Simulation summary

rhombohedral In$_{2}$Al$_{5}$P$_{7}$ (R3m, rhombohedral) (in the unit cell of Ga$_{2}$Al$_{5}$P$_{7}$) was studied in HSE06, where its computed minimum direct energy gap equals 2.890 eV. Within rVV10, C10HgMn2O10 (P-1) (+1.5% biaxial strain in the (010) plane) is found to have a computed minimum direct energy gap of 2.550 eV. monoclinic Al$_{2}$Ga$_{2}$S$_{5}$Se (C2, monoclinic) (ε$_{biax}$ = +1.5% in the (001) plane, all other strains zero) was studied in Hartree-Fock, where its computed minimum direct energy gap equals 8.538 eV. Within sX-LDA, orthorhombic C$_{5}$H$_{7}$I$_{2}$N$_{5}$ (Pnma, orthorhombic) is found to have a computed minimum direct energy gap of 2.608 eV. Within HSE06, orthorhombic Li$_{2}$PbI$_{4}$ (Imma, orthorhombic) is found to have a computed minimum direct energy gap of 1.793 eV and a direction-averaged hole mass m$_{h}$ (harmonic mean) of 0.151 m₀. Within PBE0@PBE, ilmenite-type zinc metastannate (R$\bar{3}$, rhombohedral) (uniaxial strain ε = +0.5% along [0001]) is found to have a computed minimum direct energy gap of 4.143 eV. As measured, unstrained ZnSnO3 (R-3) has a band gap of 3.7 eV (powder, optical absorption). Within HSE12, trigonal GaAl$_{3}$N$_{2}$P$_{2}$ (P3m1, trigonal) (under biaxial strain of -1.5% in the (11$\bar{2}$0) plane) is found to have a computed minimum direct energy gap of 0.301 eV. Within HSE06, PbTi2SnO6 (Fm-3m) is found to have a computed minimum direct energy gap of 2.288 eV. Within HSE06, tetragonal Sc$_{2}$GaAlN$_{4}$ (I$\bar{4}$, tetragonal) (uniaxial strain ε = +1.5% along [110]) is found to have a computed minimum direct energy gap of 4.185 eV. Within AM05, ullmannite-type IrBiS is found to have a computed minimum direct energy gap of 1.148 eV. monoclinic C$_{10}$H$_{6}$O$_{6}$ (C2/c, monoclinic) (at a pressure of 6 GPa) was studied in HSE06+D3, where its computed minimum direct energy gap equals 3.023 eV. C2H6Cl2STe (P21) (on the lattice of C2H6Cl2SSe) was studied in HSE06+D3, where its computed minimum direct energy gap equals 3.505 eV. triclinic C$_{7}$H$_{6}$N$_{4}$S$_{3}$ (P$\bar{1}$, triclinic) was studied in HSE12s, where its computed minimum direct energy gap equals 2.799 eV. Within optB88-vdW, hexagonal lithium antimonide (P6$_{3}$/mmc, hexagonal) (under biaxial strain of +3.6% in the (0001) plane) is found to have a computed minimum direct energy gap of 1.739 eV. When Li3Sb (Fm-3m) is measured, the smallest direct gap is 3.1 eV (film, optical). molybdenum trioxide-II (P2$_{1}$/m, monoclinic) (+3% [100]/[010] shear strain) was studied in EV93, where its computed minimum direct energy gap equals 2.870 eV. Experiment gives MoO3 (orthorhombic alpha-MoO3, Pnma) a smallest direct gap of 3.2 eV (nanostructure, diffuse reflectance spectroscopy). monoclinic silver tantalate (AgTaO$_{3}$) (C2/m, monoclinic) (at a pressure of 6 GPa) was studied in M08-SO, where its computed minimum direct energy gap equals 6.523 eV. C34H16 (P21/c) (-2.25% biaxial strain in the (001) plane, other dimensions held) was studied in RS-DDH, where its computed minimum direct energy gap equals 2.683 eV. monoclinic HfZrPtS$_{6}$ (Cm, monoclinic) was studied in r2SCAN, where its computed minimum direct energy gap equals 1.467 eV. ScSe2 (C2/m) was studied in HSE06, where its computed minimum direct energy gap equals 1.728 eV. Within HSE06@PBE, rhombohedral HgCdS$_{2}$ (R3m, rhombohedral) is found to have a computed minimum direct energy gap of 1.078 eV. C6HBr2N3O6 (C2) (at 1.5 GPa) was studied in HSE06+D3, where its computed minimum direct energy gap equals 3.516 eV. monoclinic CaZn$_{2}$S$_{3}$ (C2/m, monoclinic) was studied in WC, where its computed minimum direct energy gap equals 1.799 eV. orthorhombic Rb$_{2}$Ag$_{2}$HfSe$_{4}$ (C222, orthorhombic) was studied in AK13, where its computed minimum direct energy gap equals 3.102 eV. Within LDA, tetragonal carbon dioxide (CO$_{2}$) (P4$_{2}$/mnm, tetragonal) (at a pressure of 1 GPa) (remark: doubtful: the pseudopotential, basis or grid may have caused an error) is found to have a computed minimum direct energy gap of 7.428 eV.